First-principles data

Task: estimate the MS-B86bl result for YbMn2Ge2 (space group I4/mmm, tetragonal) (remark: not the ground state; 4f moments left out).
Answer: electronic density of states near the Fermi level (within about 0.2 eV) 0.470 states/eV per atom, spin polarization near the Fermi level -36.66 % and largest on-site spin moment 2.537 μB
Measurements on it find an ordered moment of 3.03 μB (powder, for Mn, 10 K, neutron diffraction).

Task: estimate the MS0 result for Sc4BiS3 (space group I4/mmm, tetragonal).
Answer: electronic density of states near the Fermi level (within about 0.2 eV) 0.474 states/eV per atom

Task: estimate the GGA-PBEsol result for Nb4B2SnSe (space group P-6m2).
Answer: electronic density of states near the Fermi level (within about 0.2 eV) 0.398 states/eV per atom

Q: What does OFR2 give for Pd7In (space group I4/mmm) (at 2.5 GPa)?
A: The electronic density of states near the Fermi level (within about 0.2 eV) is 1.224 states/eV per atom.

Task: estimate the optB88-vdW result for NbMoAuAl5 (space group Pmm2, orthorhombic).
Answer: electronic density of states near the Fermi level (within about 0.2 eV) 0.348 states/eV per atom

Q: What does GGA-PBEsol give for Nb2BiS6 (space group C2/m, monoclinic)?
A: The electronic density of states near the Fermi level (within about 0.2 eV) is 0.211 states/eV per atom, the shear modulus (VRH average) is 28.09 GPa, the E_VRH is 70.74 GPa, the Voigt-Reuss-Hill Poisson ratio ν_VRH is 0.259, the polycrystalline P-wave velocity is 4.258 km s⁻¹ and the speed of sound (shear waves, polycrystal) is 2.427 km s⁻¹.

Task: estimate the r2SCAN+D3(BJ) result for Sb2Te3 (space group R-3m) (-0.75% biaxial strain in the (10-10) plane).
Answer: electronic density of states near the Fermi level (within about 0.2 eV) 0.279 states/eV per atom, energy relative to the unstrained structure 0.387 meV per atom and half-trace of the in-plane stress tensor (compression negative) -0.234 GPa

Q: What does HSE06 hybrid DFT give for TiNb2TaC4 (space group P2/m, monoclinic)?
A: The electronic density of states near the Fermi level (within about 0.2 eV) is 0.258 states/eV per atom.

Task: estimate the HSE06 hybrid DFT result for TaRhCoCu (space group F-43m, cubic).
Answer: electronic density of states near the Fermi level (within about 0.2 eV) 0.155 states/eV per atom and mean Fermi velocity ⟨vF⟩ 5.067 10⁵ m/s

Task: estimate the DFT-LDA result for FePt3Cd2 (space group P4/mmm) (on the lattice of FePt3Zn2).
Answer: electronic density of states near the Fermi level (within about 0.2 eV) 0.754 states/eV per atom, spin polarization near the Fermi level -62.01 % and largest on-site spin moment 2.847 μB

Task: estimate the GGA-PBEsol result for MnP-type molybdenum monoarsenide (space group Pnma, orthorhombic) (shear strain of +4.5% between the [001] and [010] directions).
Answer: electronic density of states near the Fermi level (within about 0.2 eV) 0.588 states/eV per atom, energy relative to the unstrained structure 7.176 meV per atom and shear stress σs 3.006 GPa

Q: What does r2SCAN meta-GGA give for RuGa2 (space group P4/mmm)?
A: The electronic density of states near the Fermi level (within about 0.2 eV) is 0.464 states/eV per atom, the mean Fermi velocity ⟨vF⟩ is 4.893 10⁵ m/s, the shear modulus (VRH average) is 51.78 GPa, the E_VRH is 136.9 GPa, the single-crystal elastic constant C11 is 183.2 GPa and the single-crystal elastic constant C12 is 67.50 GPa.

Task: estimate the HSE06 hybrid DFT result for molybdenum (+2.4% [001] uniaxial strain).
Answer: electronic density of states near the Fermi level (within about 0.2 eV) 0.430 states/eV per atom and mean Fermi velocity ⟨vF⟩ 9.932 10⁵ m/s

Q: What does GGA-PBEsol give for ScPtAuCu (space group Pmmm, orthorhombic) (+1.5% equibiaxial strain in (001))?
A: The electronic density of states near the Fermi level (within about 0.2 eV) is 0.574 states/eV per atom, the mean Fermi velocity ⟨vF⟩ is 4.255 10⁵ m/s, the energy relative to the unstrained structure is 2.626 meV per atom and the half-trace of the in-plane stress tensor (compression negative) is 2.405 GPa.

Q: What does r2SCAN meta-GGA give for NbMoGa6 (space group P4/mmm, tetragonal)?
A: The electronic density of states near the Fermi level (within about 0.2 eV) is 0.184 states/eV per atom, the spin polarization near the Fermi level is 54.89 %, the shear modulus (VRH average) is 83.26 GPa, the E_VRH is 208.4 GPa, the single-crystal elastic constant C11 is 226.5 GPa and the single-crystal elastic constant C12 is 132.8 GPa.

Task: estimate the r2SCAN meta-GGA result for ZrRuSi (space group P-62m) (+4.5% uniaxial strain along [11-20], other dimensions held).
Answer: electronic density of states near the Fermi level (within about 0.2 eV) 0.459 states/eV per atom, energy relative to the unstrained structure 31.23 meV per atom and uniaxial stress (tension positive) 13.41 GPa

Task: estimate the GGA-PBEsol result for HfPd2In (space group P4/mmm) (+1.6% biaxial strain in the (001) plane, other dimensions held).
Answer: electronic density of states near the Fermi level (within about 0.2 eV) 0.525 states/eV per atom, mean Fermi velocity ⟨vF⟩ 3.924 10⁵ m/s, energy relative to the unstrained structure 8.694 meV per atom and half-trace of the in-plane stress tensor (compression negative) 4.615 GPa

Task: estimate the r2SCAN meta-GGA result for Hf2Nb3Te4 (space group Cm, monoclinic) (shear strain of +3.6% between the [001] and [010] directions).
Answer: electronic density of states near the Fermi level (within about 0.2 eV) 0.393 states/eV per atom, energy relative to the unstrained structure 5.035 meV per atom and shear stress σs 1.931 GPa

Q: What does DFT-LDA give for Nb2Cu3 (space group P4/nmm)?
A: The electronic density of states near the Fermi level (within about 0.2 eV) is 0.817 states/eV per atom.

Q: What does optPBE-vdW give for EuPt (space group Cmcm, orthorhombic) (remark: doubtful: the average over energy may be far from the value at the Fermi level itself, and can even change the other way)?
A: The electronic density of states near the Fermi level (within about 0.2 eV) is 4.028 states/eV per atom.

Q: What does HSE06 hybrid DFT give for PdCuSn6 (space group R-3, rhombohedral)?
A: The electronic density of states near the Fermi level (within about 0.2 eV) is 0.354 states/eV per atom.

Task: estimate the GGA-PBEsol result for VMoB (space group Cmcm, orthorhombic).
Answer: electronic density of states near the Fermi level (within about 0.2 eV) 0.466 states/eV per atom

Task: estimate the HSE06 hybrid DFT result for germanium ditelluride (space group I4/mcm, tetragonal).
Answer: electronic density of states near the Fermi level (within about 0.2 eV) 0.116 states/eV per atom

Q: What does r2SCAN+SOC give for Zr3MoC4 (space group I4/mmm, tetragonal) (with the lattice vectors of Ti3MoC4)?
A: The electronic density of states near the Fermi level (within about 0.2 eV) is 0.291 states/eV per atom.

Q: What does HSE06 hybrid DFT give for Ti2BiSb3 (space group Fmm2, orthorhombic) ((001) biaxial strain, ε∥ = +1%, ε⊥ = 0)?
A: The electronic density of states near the Fermi level (within about 0.2 eV) is 0.193 states/eV per atom.

Task: estimate the HSE06 hybrid DFT result for Ta3Nb (space group Cmcm) (+3.38% shear strain between [001] and [100]).
Answer: electronic density of states near the Fermi level (within about 0.2 eV) 1.055 states/eV per atom

Task: estimate the MS-B86bl result for corundum-type V2O3 (space group R-3c) (-0.5% biaxial strain in the (11-20) plane).
Answer: electronic density of states near the Fermi level (within about 0.2 eV) 0.359 states/eV per atom, spin polarization near the Fermi level 100 % and largest on-site spin moment 1.915 μB
Measurements on unstrained V2O3 (R-3c) find an ordered moment of 1.2 μB (for V).

Q: What does vdW-DF3-opt2 give for AuNi2InSn4 (space group P-3m1, trigonal) (+1% equibiaxial strain in (11-20))?
A: The electronic density of states near the Fermi level (within about 0.2 eV) is 0.432 states/eV per atom.

Q: What does DFT-LDA give for Ti2Mo3 (space group R-3m, rhombohedral)?
A: The electronic density of states near the Fermi level (within about 0.2 eV) is 0.911 states/eV per atom.

Q: What does OFR2 give for Pd5Li2Sb (space group I4/mmm) (on the lattice of Pd5Cu2Sb)?
A: The electronic density of states near the Fermi level (within about 0.2 eV) is 0.390 states/eV per atom.

Task: estimate the OFR2 result for CdSn2Se2Te (space group I4/mmm).
Answer: electronic density of states near the Fermi level (within about 0.2 eV) 0.204 states/eV per atom

Q: What does mBEEF give for Zn3PdGa3Sn2 (space group P-62m, hexagonal) (remark: doubtful)?
A: The electronic density of states near the Fermi level (within about 0.2 eV) is 0.366 states/eV per atom.